Calculated properties

Formula; Symmetry; System; Functional; Remark; Result; experiment
rock-salt TiC; Fm-3m; +1.6% biaxial strain in the (110) plane; PET-OMAD-S (machine-learned potential); -; V/N 10.1 Å³/atom; unstrained TiC (Fm-3m): volume 10.13 Å³/atom (diffraction)
CSi3; P-4m2; -; DFT (PBEsol); -; V/N 14.6 Å³/atom; -
NiCuAl; P3m1; -; PET-OMAD-S (machine-learned potential); without LO-TO splitting; highest Γ-point phonon frequency 343 cm-1; -
KScO2; R-3m; -; DFT (LDA); -; "second-order elastic constant C33 227.8 GPa; second-order elastic constant C44 55.97 GPa; ν_VRH 0.242; longitudinal wave velocity of the polycrystalline aggregate 7.656 km s⁻¹; transverse elastic wave velocity in the polycrystal 4.468 km s⁻¹; Debye temperature from elastic wave velocities 629.2 K"; -
ZnO; F-43m; -4.5% uniaxial strain along [111], other dimensions held; revPBE; -; "strain-induced change in total energy 17.04 meV atom⁻¹; σ (uniaxial, tension positive) -9.285 GPa"; -
TaSiC2; P-4m2; -; DFT (PBEsol); -; "density 7.975 g/cm³; mean nearest-neighbor separation 1.963 Å; lattice parameter along the a axis 3.222 Å; unit-cell parameter c 9.348 Å; avg. NN distance at the Ta site (4 neighbors) 2.064 Å"; -
V; Im-3m; at p = 16 GPa; DFT (r2SCAN); doubtful; electrical resistivity at 300 K 23.2 μΩ-cm; V (bcc, Im-3m) at ambient pressure: resistivity 19 μΩ cm
TiNbAlC; P-6m2; -; DFT (r2SCAN); without LO-TO splitting; highest Γ-point phonon frequency 644 cm-1; -
cubic SrF2; Fm-3m; (001) biaxial strain, ε∥ = -3.6%, ε⊥ = 0; DFT (PBEsol); -; computed Eg 7.15 eV; -
cubic BAs; F-43m; +0.8% biaxial strain in the (111) plane; MS2; -; V/N 13.8 Å³/atom; unstrained BAs (F-43m): volume 13.63 Å³/atom (diffraction)
SrAg2Ge2; I4/mmm; lattice fixed to that of SrAg2Si2; DFT (r2SCAN); -; electronic density of states near the Fermi level (within about 0.2 eV) 0.283 states/eV per atom; -
Zr2N2S; P-3m1; (0001) biaxial strain, ε = +1.5%; DFT (PBEsol); -; "Hill shear modulus 81.49 GPa; modulus of elasticity (Hill average) 208.0 GPa; second-order elastic constant C11 261.2 GPa; second-order elastic constant C12 122.6 GPa; second-order elastic constant C13 95.75 GPa"; -